Calculated properties

Task: estimate the BEEF-vdW result for HfZrVTe₆ (space group Cm, monoclinic).
Answer: density of states within about 0.2 eV of the Fermi level 0.573 states/eV per atom, spin polarisation near the Fermi level 62.73 % and largest spin moment on one atom 1.666 μB

Q: What does HSE06 hybrid DFT give for Ca4Pd3PtZn2 (space group C2)?
A: The density of states within about 0.2 eV of the Fermi level is 0.324 states/eV per atom.

Q: What does rSCAN give for Sc₆C₂N (space group C2/m, monoclinic)?
A: The density of states within about 0.2 eV of the Fermi level is 0.471 states/eV per atom.

Q: What does optB88-vdW give for FeSn₄ (space group P4/mcc, tetragonal) (remark: doubtful)?
A: The density of states within about 0.2 eV of the Fermi level is 0.426 states/eV per atom.

Q: What does r2SCAN meta-GGA give for Co₂Pd₂Ni₃ (space group Imm2, orthorhombic)?
A: The density of states within about 0.2 eV of the Fermi level is 0.903 states/eV per atom, the spin polarisation near the Fermi level is -71.73 % and the largest spin moment on one atom is 2.117 μB.

Q: What does HSEsol give for kotulskite (PdTe) (space group P63/mmc)?
A: The density of states within about 0.2 eV of the Fermi level is 0.381 states/eV per atom and the mean Fermi velocity is 7.474 10⁵ m/s.

Task: estimate the WC result for HfPd2Te3Se3 (space group P3m1).
Answer: density of states within about 0.2 eV of the Fermi level 0.386 states/eV per atom

Task: estimate the HLE17 result for Ge3Si6C (space group R3m) (+2% biaxial strain in the (0001) plane, other dimensions held).
Answer: density of states within about 0.2 eV of the Fermi level 0.042 states/eV per atom

Task: estimate the r2SCAN meta-GGA result for awaruite (Ni₃Fe).
Answer: density of states within about 0.2 eV of the Fermi level 0.583 states/eV per atom, mean Fermi velocity 3.936 10⁵ m/s, spin polarisation near the Fermi level -57.46 % and largest spin moment on one atom 3.187 μB
Measurements on Ni3Fe (Pm-3m) find an ordered moment of 2.97 μB (for Fe, neutron diffraction).

Task: estimate the r2SCAN meta-GGA result for Ta₃Cr₂Rh (space group P4/mmm, tetragonal).
Answer: density of states within about 0.2 eV of the Fermi level 0.617 states/eV per atom

Task: estimate the HSE06+D3(BJ) result for PtTaS2Se2 (space group C2/m).
Answer: density of states within about 0.2 eV of the Fermi level 0.333 states/eV per atom

Task: estimate the rSCAN result for Pd7Ge (space group Fm-3m) (+2.4% biaxial strain in the (001) plane, other dimensions held).
Answer: density of states within about 0.2 eV of the Fermi level 1.299 states/eV per atom

Q: What does r2SCAN meta-GGA give for PdPbI₆ (space group R3̄m, rhombohedral) (+0.75% biaxial strain parallel to (0001)) (remark: doubtful: the k-mesh, or the interpolation on it, may be too coarse)?
A: The density of states within about 0.2 eV of the Fermi level is 0.412 states/eV per atom.

Task: estimate the r2SCAN meta-GGA result for Mn₆NiAl (space group Pm3̄, cubic).
Answer: density of states within about 0.2 eV of the Fermi level 0.604 states/eV per atom, spin polarisation near the Fermi level -41.96 % and largest spin moment on one atom 3.688 μB

Task: estimate the r2SCAN meta-GGA result for In₂GaPBi₂ (space group I4̄m2, tetragonal) (sheared by +3.6% between the [001] and [110] axes).
Answer: density of states within about 0.2 eV of the Fermi level 0.042 states/eV per atom, energy relative to the unstrained cell 3.812 meV/atom and shear stress 1.058 GPa

Task: estimate the r2SCAN+rVV10 result for Zr₃Co₂NiSi₃ (space group P3m1, trigonal).
Answer: density of states within about 0.2 eV of the Fermi level 0.269 states/eV per atom